La3MnGaS7 (P63): theory against experiment

Volume
- calculated, r²SCAN: 23.07 Å³/atom
- measured: 22.68 Å³/atom (diffraction)